First-principles data

bcc Fe (Im-3m) was studied in MACE-MPA-0 (machine-learned potential), where its longitudinal sound velocity v_l (polycrystalline) equals 6.570 km/s, its v_t (polycrystal) equals 3.563 km/s and its Debye temperature (elastic) equals 518.4 K. Experiment gives Fe (Im-3m) a longitudinal speed of sound of 5.85 km/s (plate (bulk) velocity), a transverse speed of sound of 3.24 km/s (α, 298 K) and a Debye temperature of 464 K (α, calorimetric, low-temperature limit).

ordered Ta0.75Nb0.25N (C2, monoclinic) was studied in DFT-PBEsol, where its longitudinal sound velocity v_l (polycrystalline) equals 7.262 km/s, its v_t (polycrystal) equals 4.436 km/s and its Debye temperature (elastic) equals 662.7 K.

Within DFT (LDA), CdTe is found to have a longitudinal sound velocity v_l (polycrystalline) of 3.341 km/s, a v_t (polycrystal) of 1.609 km/s and a Debye temperature (elastic) of 168.6 K. Measurements on it find a longitudinal speed of sound of 3.4 km/s (zincblende, 300 K), a transverse speed of sound of 1.7 km/s (zincblende, 300 K) and a Debye temperature of 163 K (sphalerite, 0 K).

Within PET-OMat-S (machine-learned potential), Al5PSb3As (Cm) is found to have a longitudinal sound velocity v_l (polycrystalline) of 5.182 km/s, a v_t (polycrystal) of 2.962 km/s and a Debye temperature (elastic) of 327.9 K.

Ga5Sb2P2As (P1, triclinic) was studied in PET-OMat-S+D3(BJ) (machine-learned potential), where its longitudinal sound velocity v_l (polycrystalline) equals 4.755 km/s, its v_t (polycrystal) equals 2.761 km/s and its Debye temperature (elastic) equals 316.9 K.

CdCr2Se4 spinel was studied in MACE-MPA-0 (machine-learned potential), where its longitudinal sound velocity v_l (polycrystalline) equals 4.189 km/s, its v_t (polycrystal) equals 2.046 km/s and its Debye temperature (elastic) equals 240.0 K. Measurements on CdCr2Se4 (Fd-3m) find a Debye temperature of 237 K (polycrystal, calorimetric, low-temperature heat capacity).

Within DFT-PBE, rock-salt LiCl (Fm-3m, cubic) is found to have a longitudinal sound velocity v_l (polycrystalline) of 5.470 km/s, a v_t (polycrystal) of 3.193 km/s and a Debye temperature (elastic) of 410.1 K. When it is measured, the longitudinal speed of sound is 5.256 km/s (rock salt, 295 K, Hill average of single-crystal constants, ultrasonic pulse), the transverse speed of sound is 3.058 km/s (298 K) and the Debye temperature is 420 K (from measurements near half the Debye temperature).

Within MACE-MPA-0 (machine-learned potential), cubic BaSnO3 is found to have a longitudinal sound velocity v_l (polycrystalline) of 5.944 km/s, a v_t (polycrystal) of 3.470 km/s and a Debye temperature (elastic) of 468.3 K. When it is measured, the longitudinal speed of sound is 6150 m/s (cubic perovskite), the transverse speed of sound is 3.82 km/s (polycrystal, 95% dense, 295 K, ultrasonic pulse-echo) and the Debye temperature is 522 K (ceramic, from elastic constants, 95% dense, ultrasonic pulse-echo).